{"compound": "AlCr2TiC2", "space_group": "P63/mmc, No. 194", "system": "under uniaxial strain of -2% in the [0001] direction", "method": "DFT (PBEsol)", "lattice parameter along the a axis [angstrom]": 2.901, "c lattice constant [angstrom]": 17.32, "theoretical density [g/cm3]": 5.337, "mean nearest-neighbor separation [angstrom]": 2.089, "shortest C–neighbor distance in the first coordination shell [angstrom]": 1.942, "d_max from C to its first coordination shell [angstrom]": 2.124, "observed": "unstrained AlCr2TiC2 (P63/mmc): density = 5.04 g/cm³ (ceramic); unstrained AlCr2TiC2 (P63/mmc): a = 2.926, c = 17.867 Å (295 K, powder X-ray diffraction)"}
{"compound": "NiAs-type MgTe", "space_group": "P63/mmc, No. 194", "system": "under uniaxial strain of -1% in the [1-100] direction", "method": "HSE06 hybrid DFT", "CBM effective mass [m0]": 0.27}
{"compound": "Sn4GeS4Se6", "space_group": "P3m1", "method": "rev-vdW-DF2", "cell volume per atom [Å³/atom]": 24}
{"compound": "TiTa2Si3C6", "space_group": "P3m1, No. 156", "method": "optB88-vdW", "remark": "doubtful: it includes the strain energy of another functional's geometry", "formation enthalpy [eV atom⁻¹]": -0.1}
{"compound": "ordered In0.5Al0.5Te", "space_group": "R3m, No. 160", "method": "TPSS", "cell volume per atom [Å³/atom]": 29}
{"compound": "Mg6Zn3HgS2Te8", "space_group": "Cm", "system": "-1% biaxial strain in the (100) plane", "method": "PET-MAD-S 1.6+D3(BJ) (machine-learned potential)", "cell volume per atom [Å³/atom]": 29}
{"compound": "ScGe3BiTe6", "space_group": "R3m", "system": "at 4 GPa", "method": "DFT-LDA", "remark": "doubtful: the average over energy may be far from the value at the Fermi level itself, and can even change the other way", "density of electronic states g(E) within roughly 0.4 eV on either side of the Fermi level [states/eV per atom]": 0.273}
{"compound": "BaLi2SiO4", "space_group": "I-42m, No. 121", "method": "DFT (PBEsol)", "remark": "doubtful", "directional harmonic mean hole mass ⟨1/m_h*⟩⁻¹ [m0]": 1.181}
{"compound": "C12H32N2S9", "space_group": "C2", "method": "DFT-LDA", "remark": "doubtful", "CBM effective mass [m0]": 5.03}
{"compound": "post-aragonite CaCO3", "space_group": "Pmmn", "system": "at 8 GPa", "method": "DFT-LDA", "remark": "doubtful", "CBM effective mass [m0]": 1.75}
{"compound": "Mo2WO8", "space_group": "C2/m, No. 12", "method": "DFT (PBEsol)", "cell volume per atom [Å³/atom]": 16}
{"compound": "PbSi4O9", "space_group": "C2, No. 5", "method": "DFT (PBEsol)", "formation enthalpy [eV atom⁻¹]": -2.6}
{"compound": "C10H16N4O4", "space_group": "P21/c, No. 14", "system": "at a pressure of 2 GPa", "method": "rev-vdW-DF2", "cell volume per atom [Å³/atom]": 9, "observed": "C10H16N4O4 (P21/c) at ambient pressure: volume = 8.65 Å³/atom (100 K, diffraction)"}
{"compound": "CaCd2O3", "space_group": "Cmmm", "method": "MACE-MPA-0 (machine-learned potential)", "lowest zone-centre optic mode frequency (negative when imaginary) [cm-1]": -181.8}
{"compound": "AlGa2In3P6", "space_group": "Pm, No. 6", "system": "at a pressure of 3 GPa", "method": "HSE06@PBE", "theoretical E_g^dir [eV]": 2.083}
{"compound": "Sn2NiF6", "space_group": "P-3", "system": "spins alternating (10-10) planes", "method": "rVV10", "magnetic moment per atom [Bohr magnetons per atom]": 0.0}